Task: estimate the MACE-MPA-0 (machine-learned potential) result for Ca7Pd2Au2 (#44).
Answer: atomic volume 28 Å³/atom

Task: estimate the PET-MAD-S 1.6 (machine-learned potential) result for Cs2HfCl4Br2 (#12).
Answer: atomic volume 33 Å³/atom

Task: estimate the PET-OMat-S (machine-learned potential) result for Pd2AuSn4 (#12).
Answer: atomic volume 23 Å³/atom

Task: estimate the r2SCAN+D3(BJ) result for Mo2VSe6 (#8).
Answer: atomic volume 20 Å³/atom

Q: What does MACE-MPA-0 (machine-learned potential) give for ceria (CeO2)?
A: The atomic volume is 14 Å³/atom.
In experiments on it, the volume is 13.19 Å³/atom (295 K, diffraction).

Task: estimate the r²SCAN result for Ta5Nb3Mn4In4 (I4mm).
Answer: atomic volume 17 Å³/atom

Task: estimate the SG4 result for ordered Au2MgSi0.5Ge0.5S3Se (#8) (remark: doubtful: it relaxed to a cell whose proportions differ from the given one's by over 8%).
Answer: atomic volume 21 Å³/atom

Q: What does PET-OMat-S (machine-learned potential) give for MoBiF6 (#148) (remark: doubtful: it relaxed to a cell whose proportions differ from the given one's by over 8%)?
A: The atomic volume is 19 Å³/atom.

Task: estimate the PBEsol result for LiCu2TaSe2S2 (P2).
Answer: atomic volume 23 Å³/atom

Q: What does PBEsol give for ZrTiN (#31)?
A: The atomic volume is 14 Å³/atom.

Q: What does PBEsol give for W4Mo4CoNi (#1)?
A: The atomic volume is 15 Å³/atom.

Task: estimate the r²SCAN result for IrPtPd4Ge8 (#2).
Answer: atomic volume 17 Å³/atom